DFT results

tetragonal BiCa2 (#139); PET-OMat-S (machine-learned potential); mean atomic volume 33.8 Å³/atom; vs measured: volume = 30.71 Å³/atom (diffraction)
MnPdGe (P-62m), (10-10) surface, 16.0 Å film; DFT-LDA; total magnetic moment per atom 1.10 μ_B/atom
orthorhombic TiZrSi2 (#31); MACE-MPA-0 (machine-learned potential); mean atomic volume 16.2 Å³/atom
orthorhombic VWO4 (#31); GGA-PBE; density of states within about 0.4 eV of the Fermi energy 0.442 states/eV per atom; spin polarization around the Fermi energy 37.51 %; largest local spin magnetic moment μ_spin 1.203 μB
trigonal Pt5S2Se8 (#164), Bi_{Se} center (site 2 of 4), 1 in every 32 substituted; rev-vdW-DF2; density of states within about 0.4 eV of the Fermi energy 0.248 states/eV per atom
InBiS3, Ge_{In} center in a sheet, 1 in every 7 substituted; HSE06@PBE (remark: doubtful); IP 5.96 eV
Li3Bi (P63/mmc), (0001) surface, 16.9 Å film; PBE+D3(BJ); calculated direct band gap 0.983 eV
tetragonal TaHfC2 (#123); MACE-MPA-0 (machine-learned potential); incompressibility 329 GPa
MnP-type nickel monosilicide(100) surface, thickness t = 10.4 Å; SevenNet-l3i5 (machine-learned potential); surface energy σ 1.91 J/m²
trigonal Nb6CN2 (#164), C_{i}× center, pure-element reservoirs, 36-atom supercell; MACE-MPA-0 (machine-learned potential); formation energy -0.63 eV
CoCuAl2 (P4/mmm), (110) surface, 6.1 Å film; DFT-LDA; vacuum work function 4.76 eV
Li2AgAlN2 (Pmn21), (100) surface, 6.4 Å film; HSE06@PBE (remark: doubtful: the cells may differ in a second way, such as a distortion that only some of them made, so their differences needn't come from the stated change); IP 3.85 eV
Ga5AlPAs5 (Pm), neutral Al-on-Ga antisite (site 2 of 5), 24-atom cell, from the pure elements; MACE-MPA-0 (machine-learned potential); formation energy -0.29 eV
tetragonal PbSiC2 (#115), Vac_{Si}× center, 32-atom simulation cell; PBE+D3 (remark: doubtful: the moment doesn't fit the electron count, so bands are partly filled on this k-mesh); total spin magnetic moment of the cell 3.45 μB; largest local spin magnetic moment μ_spin 0.322 μB
trigonal MgCdSTe(11-20) surface (#156), thickness t = 8.6 Å; PBE+D3; CBM depth below vacuum 3.59 eV
rhombohedral Mg2SSe (#160), Vac_{Mg}× center (next to 3 S and 1 Se), 32-atom simulation cell; LAK; total spin magnetic moment of the cell 2 μB; largest local spin magnetic moment μ_spin 0.385 μB
rhombohedral dicalcium nitride(11-20) surface (#166), thickness t = 8.9 Å; r²SCAN; vacuum work function 2.27 eV; vs measured: Ca2N (R-3m): work function = 2.6 eV (photoemission)
monoclinic In3P2As (#8); MACE-MPA-0 (machine-learned potential); GH 25.61 GPa; Young's modulus (Voigt–Reuss–Hill average) 67.69 GPa
hexagonal Ca3S2Se (#187); GGA-PBEsol; θD^el 388.7 K
trigonal GaCuSSe(11-20) surface (#156), thickness t = 5.8 Å; GGA-PBEsol; mean nearest-neighbor separation 2.311 Å; distance between the top and bottom atomic planes of the slab 4.597 Å; minimum distance between any two atoms 2.264 Å
TiCrSi2 (Imm2), (100) surface, 4.4 Å film; GGA-PBEsol (remark: doubtful); density of states within about 0.2 eV of the Fermi energy 0.890 states/eV per atom
rhombohedral AlBN2 (#160); PET-OMAD-S (machine-learned potential); mean atomic volume 8.2 Å³/atom
hexagonal tin carbide (#186), N_{C} center (site 2 of 3), 1 in every 24 substituted; revPBE (remark: doubtful: the moment doesn't fit the electron count, so bands are partly filled on this k-mesh); total spin magnetic moment of the cell 0.556 μB; largest local spin magnetic moment μ_spin 0.060 μB
schafarzikite-type zinc antimonite, Cu_{Zn} center, 1 in every 4 substituted; GGA-PBE; energy of substitution 1.96 eV
cubic potassium fluoride(110) surface (#225), thickness t = 7.5 Å; HSE06@PBE; calculated electronic band gap 6.66 eV; vs measured: bulk KF (Fm-3m): band gap = 10.9 eV
tetragonal Pd2SrGe2(100) surface (#139), thickness t = 4.4 Å; PET-OMAD-S (machine-learned potential); surface energy σ 0.89 J/m²
rhombohedral GeBiSbTe4 (#160); r²SCAN (remark: doubtful: it includes the strain energy of another functional's geometry); formation enthalpy -0.13 eV atom⁻¹
monoclinic Bi4Se3Te3 (#8), Vac_{Te}× center (site 1 of 3), 30-atom simulation cell; HSEsol; calculated largest energy gap near the Fermi level 0.418 eV; calculated electronic gap between occupied and empty levels 0.418 eV
C40 chromium disilicide(0001) surface (#180), thickness t = 6.3 Å; r²SCAN (remark: doubtful); vacuum work function 4.20 eV; vs measured: CrSi2 (P6222): work function = 3.7 eV
monoclinic Al5Cu3Ru2(110) surface (#12), thickness t = 15.9 Å; GGA-PBEsol; vacuum work function 4.53 eV
orthorhombic GaScN2(010) surface (#26), thickness t = 17.8 Å; GGA-PBEsol; surface energy σ 1.76 J/m²
TaZr2HfS8, 2D slab; GGA-PBEsol (remark: doubtful); density of states within about 0.4 eV of the Fermi energy 0.288 states/eV per atom